Simulation summary

* AuCNb2 [R3m]: optPBE-vdW DOS near EF (about ±0.2 eV) 0.707 states/eV per atom, mean magnitude of the group velocity on the Fermi surface 3.711 10⁵ m/s
* Ni2Si2Ti [I4/mmm]: DFT (PBEsol) DOS near EF (about ±0.2 eV) 0.772 states/eV per atom, polycrystalline shear modulus in the Voigt-Reuss-Hill approximation 67.52 GPa, Young's modulus E in the Hill approximation 180.1 GPa, C11 221.1 GPa, C12 140.3 GPa, C13 155.7 GPa
* Ba2Bi3PZn4 [C222], biaxially strained by +1.5% in the (001) plane: r2SCAN+SOC (remark: doubtful) DOS near EF (about ±0.2 eV) 0.246 states/eV per atom, strain energy 3.198 meV per atom
* TaCo2Al [Fm-3m], -0.75% uniaxial strain along [110]: TPSS DOS near EF (about ±0.2 eV) 0.238 states/eV per atom, mean magnitude of the group velocity on the Fermi surface 4.257 10⁵ m/s, spin polarization near the Fermi level 98.73 %, maximum site-projected spin moment 1.029 μB; vs measured: unstrained TaCo2Al (Fm-3m): ordered moment = 0.75 μB (for Co)
* F6RbTc [Fm-3m], biaxially strained by +3% in the (110) plane: DFT (PBEsol) (remark: doubtful: the average over energy may be far from the value at the Fermi level itself, and can even change the other way) DOS near EF (about ±0.2 eV) 2.074 states/eV per atom
* Al3Ru4W [Pmmm]: HSE06 hybrid DFT (remark: doubtful: the k-mesh, or the interpolation on it, may be too coarse) DOS near EF (about ±0.2 eV) 0.281 states/eV per atom
* MgYNi4 [F-43m]: PBEsol+SOC DOS near EF (about ±0.2 eV) 0.865 states/eV per atom
* Ca6Mg2N [Fm-3m]: r2SCAN meta-GGA DOS near EF (about ±0.2 eV) 0.739 states/eV per atom, polycrystalline shear modulus in the Voigt-Reuss-Hill approximation 14.71 GPa, Young's modulus E in the Hill approximation 37.64 GPa, C11 38.20 GPa, C12 23.66 GPa, C44 23.49 GPa
* AuInY2 [P4/mmm]: DFT (PBEsol) DOS near EF (about ±0.2 eV) 0.615 states/eV per atom, polycrystalline shear modulus in the Voigt-Reuss-Hill approximation 32.77 GPa, Young's modulus E in the Hill approximation 86.03 GPa, C11 109.3 GPa, C12 54.55 GPa, C13 64.15 GPa
* ZrVMo [P3m1]: HSE06 hybrid DFT DOS near EF (about ±0.2 eV) 0.678 states/eV per atom, mean magnitude of the group velocity on the Fermi surface 4.701 10⁵ m/s
* AuPtZr2 [P4/mmm]: DFT-LDA DOS near EF (about ±0.2 eV) 0.989 states/eV per atom, mean magnitude of the group velocity on the Fermi surface 5.202 10⁵ m/s
* CuZn2Zr [F-43m]: HSE06 hybrid DFT DOS near EF (about ±0.2 eV) 0.275 states/eV per atom, mean magnitude of the group velocity on the Fermi surface 8.264 10⁵ m/s
* Co2TiSi2 [I4/mmm]: MS2 DOS near EF (about ±0.2 eV) 0.475 states/eV per atom
* CrMo4 [R-3m]: HSE06 hybrid DFT DOS near EF (about ±0.2 eV) 0.466 states/eV per atom
* Zr4RhGa [I422]: r2SCAN meta-GGA DOS near EF (about ±0.2 eV) 0.790 states/eV per atom, directionally averaged bare plasma frequency 3.123 eV, unscreened plasma energy in the basal plane 2.289 eV, intraband plasma energy for polarisation parallel to the c axis 4.333 eV, bulk resistivity × MFP, directional mean 17.70 10⁻¹⁶ Ω m², basal-plane ρλ 30.17 10⁻¹⁶ Ω m²
* vanadium digermanide [I4/mmm]: rSCAN DOS near EF (about ±0.2 eV) 0.411 states/eV per atom, mean magnitude of the group velocity on the Fermi surface 5.127 10⁵ m/s
* HfMgSb [P4/nmm]: DFT (PBEsol) DOS near EF (about ±0.2 eV) 0.293 states/eV per atom, polycrystalline shear modulus in the Voigt-Reuss-Hill approximation 42.25 GPa, Young's modulus E in the Hill approximation 107.5 GPa, C11 123.7 GPa, C12 62.97 GPa, C13 43.42 GPa
* Fe2Co3Ge [P-3m1]: rev-vdW-DF2 DOS near EF (about ±0.2 eV) 0.977 states/eV per atom, spin polarization near the Fermi level -63.40 %, maximum site-projected spin moment 2.761 μB
* In3Ti4 [P6/mmm]: HSE06 hybrid DFT DOS near EF (about ±0.2 eV) 0.392 states/eV per atom
* CoGaPtTi [I-4m2], under 4 GPa: r2SCAN meta-GGA DOS near EF (about ±0.2 eV) 0.275 states/eV per atom, mean magnitude of the group velocity on the Fermi surface 2.673 10⁵ m/s
* B2NiTi2 [P4/mbm]: optB86b-vdW DOS near EF (about ±0.2 eV) 0.696 states/eV per atom
* AgYZn2 [Fm-3m]: WC DOS near EF (about ±0.2 eV) 0.370 states/eV per atom, mean magnitude of the group velocity on the Fermi surface 6.271 10⁵ m/s
* CaAuAgGe2 [I-4m2], on the lattice of CaAuCuGe2: r2SCAN meta-GGA DOS near EF (about ±0.2 eV) 0.252 states/eV per atom
* AlV2 [Cmcm], under 6 GPa: HSE06 hybrid DFT DOS near EF (about ±0.2 eV) 0.538 states/eV per atom